First-principles data

| formula | symmetry | functional | result | experiment |
|---|---|---|---|---|
| La2Pd3Ge5 (lanthanum palladium germanide) | Ibam | r²SCAN | optical absorption per unit volume of a small spherical particle in water between 400 and 700 nm 17 μm²/μm³; optical absorption per unit volume of a small spherical particle in water between 700 and 1350 nm 6.0 μm²/μm³ | - |
| Hf5Ge3N | P63/mcm | r²SCAN | ρλ along the worst axis 34.4 ×10⁻¹⁶ Ω m² | - |
| Na2CeTbSe4 (sodium cerium terbium selenide) | P2/m | r²SCAN+rVV10 | Tb–Se nearest-neighbor distance 2.88 Å; Ce–Se nearest-neighbor distance 2.96 Å; Na–Se nearest-neighbor distance 2.99 Å | - |
| Rb2NaZn2F7 (rubidium sodium zinc fluoride) | I4/mmm | r²SCAN | absolute value of eQV_zz/h at the sodium nucleus 0.172 MHz; highest nuclear quadrupole resonance frequency of sodium 0.086 MHz; V_zz(Zn) -1.94 ×10²¹ V/m²; asymmetry parameter η of the Zn EFG tensor 0.00; absolute value of eQV_zz/h at the zinc nucleus 5.73 MHz; highest nuclear quadrupole resonance frequency of zinc 1.72 MHz | - |
| BaPd2SnSb (barium palladium tin antimonide) | P4/nmm | r²SCAN | average QTAIM atomic volume of Ba 25.9 Å³; average QTAIM atomic volume of Pd 22.8 Å³; average QTAIM atomic volume of Sn 24.1 Å³; average QTAIM atomic volume of Sb 26.3 Å³ | - |
| intermetallic YHfCu2Sn2 | P-3m1 | r²SCAN | Cu–Sn nearest-neighbor distance 2.62 Å; Hf–Cu nearest-neighbor distance 2.82 Å; Y–Sn nearest-neighbor distance 3.14 Å | - |
| C15 SrPt2 | - | r²SCAN | optical absorption per unit volume of a small spherical particle in water between 400 and 700 nm 21 μm²/μm³; optical absorption per unit volume of a small spherical particle in water between 700 and 1350 nm 4.9 μm²/μm³ | - |
| TiMo | Amm2 | r²SCAN | E_form -0.07 eV/atom | - |
| intermetallic NiCu | Pnma | r²SCAN | plasma energy ħω_p 5.33 eV; root mean square (RMS) electron velocity on the Fermi surface 4.09 ×10⁵ m/s; electrical resistivity times electron MFP 10.4 ×10⁻¹⁶ Ω m²; minimum plasma frequency 5.27 eV; maximum plasma energy ħω_p 5.41 eV; best-axis ρλ 9.51 ×10⁻¹⁶ Ω m² | - |
| Al(NO3)3·6H2O | C2/c | r²SCAN+rVV10 | V/N 8.9 Å^3/atom | volume = 9.63 Å³/atom (diffraction) |
| intermetallic SrMnAl3 | Pm-3m | r²SCAN | CIE 1976 lightness 75; a* coordinate in CIELAB color space -5; colour coordinate b* 5; C* (CIELAB color) 7 | - |
| CsKSnO3 (cesium potassium tin oxide) | C2/c | r²SCAN shifted to the HSE06 gap | refractive index n (λ → ∞) 1.76; clamped-ion dielectric permittivity ε(∞) 3.09; n(589 nm) 1.79; long-wavelength refractive-index anisotropy 0.051; 589 nm birefringence 0.057; ν_d 33 | - |